With PET-MAD-S 1.6 (machine-learned potential), we obtain for Re in Fm-3m an incompressibility of 296 GPa. Measurements on Re (hexagonal close-packed, P63/mmc) find a bulk modulus of 360 GPa (ultrasonic).

With MACE-MPA-0 (machine-learned potential), we obtain for Cd2Nb2O7 in Fd-3m an incompressibility of 152 GPa.

With GGA-PBEsol, we obtain for orthorhombic magnesium zinc selenide MgZn5Se6 in Pmm2, orthorhombic an incompressibility of 62 GPa.

With PET-MAD-S 1.6 (machine-learned potential), we obtain for hexagonal Ru9Pt intermetallic in P-6m2, hexagonal an incompressibility of 266 GPa.

With LDA, we obtain for cubic ordered Cd0.25Hg0.75Te in P-43m, cubic an incompressibility of 51 GPa.

Calculations on beta-LiAg in Pm-3m, cubic with PBE+D3(BJ) yield an incompressibility of 56 GPa.

Calculations on rhombohedral chromium niobium carbide CrNbC2 in R-3m, rhombohedral with SevenNet-0 (machine-learned potential) yield an incompressibility of 248 GPa.

Calculations on trigonal ordered CuSn0.5Si0.5O2 in P-3m1, trigonal with SevenNet-l3i5 (machine-learned potential) yield an incompressibility of 143 GPa.

Calculations on SnTe in R3m with PET-OMat-S (machine-learned potential) yield an incompressibility of 26 GPa. Experimentally, SnTe (Fm-3m) has a bulk modulus of 37.8 GPa (isotropic average of measured elastic constants).

With PET-OMAD-S (machine-learned potential), we obtain for trigonal vanadium tantalum carbide VTa5C6 in P-3m1, trigonal an incompressibility of 301 GPa.

With SevenNet-0 (machine-learned potential), we obtain for cubic ordered Ta0.5Nb0.5C in Fd-3m, cubic an incompressibility of 306 GPa.

Calculations on tetragonal NiAuPb4 intermetallic in I422, tetragonal with MACE-MPA-0 (machine-learned potential) yield an incompressibility of 59 GPa.